- Rh₅Co [P4/mmm], at 1.5 GPa: PBEsol (V − V_0)/V_0 -0.527 %
- HfVInC [P3̄m1], on the lattice of TiVInC: r2SCAN D(E) averaged from about 0.2 eV below to about 0.2 eV above E_F 0.571 states/eV per atom
- WRuCu2 [I-4m2]: LDA D(E) averaged from about 0.2 eV below to about 0.2 eV above E_F 0.480 states/eV per atom, average Fermi velocity 3.120 10⁵ m/s
- LiNi₄Sb [F4̄3m]: LDA computed band-gap energy 0.00 eV
- VTaNbC3 [P-3m1]: PBEsol min. optical phonon freq. at Γ (imag. as negative) 78.21 1/cm
- SrLaAg₂Ga₂ [P3̄m1]: PBEsol D(E) averaged from about 0.2 eV below to about 0.2 eV above E_F 0.867 states/eV per atom, arithmetic mean of the Voigt and Reuss shear moduli 18.29 GPa, E_VRH 48.63 GPa, elastic stiffness c11 96.84 GPa, elastic stiffness c12 42.24 GPa, elastic stiffness c13 37.67 GPa
- Sr₂FeAuP₂ [P6̄m2]: WC (remark: not the ground state) D(E) averaged from about 0.2 eV below to about 0.2 eV above E_F 0.781 states/eV per atom, degree of spin polarisation around E_F -77.45 %, maximum spin magnetic moment on a single atom 2.239 Bohr magnetons
- AlB₄N₅ [I4̄m2]: PBEsol elastic stiffness c33 680.3 GPa, elastic stiffness c44 278.2 GPa, Poisson's ratio (Voigt–Reuss–Hill average) 0.182, Vickers hardness (empirical model) 40.45 GPa, longitudinal acoustic velocity (polycrystalline average) 14.06 km/s, polycrystalline shear wave velocity 8.764 km/s
- PdNiGe [P4/nmm], +1.5% uniaxial strain along [110]: HSE06 atomic volume 13.5 Å³ per atom
- Ni₂In₃ [P3̄m1], +1.6% uniaxial strain along [11-20]: HSE06 atomic volume 17.7 Å³ per atom; vs measured: unstrained Ni2In3 (P-3m1): volume = 17.65 Å³/atom (diffraction)
- Mg2STe [P3m1]: r2SCAN atomic volume 27.7 Å³ per atom
- In₄AsPBi₂ [I4̄], +1.5% biaxial strain in the (001) plane, other dimensions held: PET-MAD-S 1.6 (machine-learned potential) (remark: without LO-TO splitting) highest phonon wavenumber at q = 0 (without LO–TO splitting) 277 1/cm
- HfTiMoCu [F4̄3m]: HSE06 elastic stiffness c44 67.55 GPa, Poisson's ratio (Voigt–Reuss–Hill average) 0.327, longitudinal acoustic velocity (polycrystalline average) 4.925 km/s, polycrystalline shear wave velocity 2.498 km/s, Debye temperature from elastic constants 329.3 K
- VCu₂Zn [P4/mmm]: HSE03 D(E) averaged from about 0.2 eV below to about 0.2 eV above E_F 0.611 states/eV per atom, average Fermi velocity 4.846 10⁵ m/s
- Sn₃S₅Te [P31m]: mTASK computed band-gap energy 1.79 eV
- ZrVAg [P4/nmm]: r2SCAN a 3.088 Å, lattice constant c 11.21 Å, density 7.766 g/cc, mean distance to the closest neighbouring atom 2.758 Å, minimum first-shell distance around Zr 2.872 Å, distance from Zr to its farthest first-shell neighbor 3.137 Å
- Ga4As3Bi [Amm2]: PET-OMAD-S (machine-learned potential) formation energy -0.17 eV atom⁻¹
- Cd₂Hg₂ZnS₅ [Cm]: PBEsol polycrystalline shear wave velocity 1.795 km/s, Debye temperature from elastic constants 209.5 K
- NaCuGaBO₄ [I4̄]: MACE-MPA-0 (machine-learned potential) elastic stiffness c44 79.04 GPa, Poisson's ratio (Voigt–Reuss–Hill average) 0.302, longitudinal acoustic velocity (polycrystalline average) 6.372 km/s, polycrystalline shear wave velocity 3.396 km/s, Debye temperature from elastic constants 516.5 K
- Pt2CdCu [P4mm], on the lattice of Pt2AuCu: r2SCAN (remark: doubtful) c-axis electron-phonon resistivity at room temperature 6.954 μΩ-cm
- Ag5Ge [C2/m]: PET-OMat-S (machine-learned potential) atomic volume 17.9 Å³ per atom
- ZnGa₄P₄S [R3m], +1.5% biaxial strain in the (11-20) plane, other dimensions held: PBEsol min. optical phonon freq. at Γ (imag. as negative) 54.97 1/cm, ε_∞ (isotropic average) 9.901, directionally averaged long-wavelength refractive index 3.147
- PbMgSnS₃ [Imm2]: HSE06 CBM effective mass 0.26 m_0
- Mo3S5Se [Cm]: LDA D(E) averaged from about 0.2 eV below to about 0.2 eV above E_F 0.466 states/eV per atom
- CsSnGaF6 [P1]: HSE06 atomic volume 19.2 Å³ per atom
- Ru4Al3Sn [Pmmm]: LDA+SOC (remark: doubtful: it includes the strain energy of another functional's geometry) formation energy -0.48 eV atom⁻¹
- B2 W₀.₅Mo₀.₅ [Pm3̄m]: HSE06 (remark: doubtful: it includes the strain energy of another functional's geometry) ΔE relative to Cmmm -7.63 meV/atom
- MgC₂ [P4₂/mnm]: LDA (remark: without LO-TO splitting) highest phonon wavenumber at q = 0 (without LO–TO splitting) 1962 1/cm
- InCdBiBr₂Cl₄ [C2]: PET-OMAD-S (machine-learned potential) incompressibility 18 GPa
- W2GaC [P63/mmc], at 3 GPa: PBEsol atomic volume 12.9 Å³ per atom
- YCuTl₅ [P4/mmm], on the lattice of YCuIn5: PBEsol (remark: doubtful) D(E) averaged from about 0.2 eV below to about 0.2 eV above E_F 0.481 states/eV per atom
- MgCd₂HgO₄ [Cmmm]: WC formation energy -1.40 eV atom⁻¹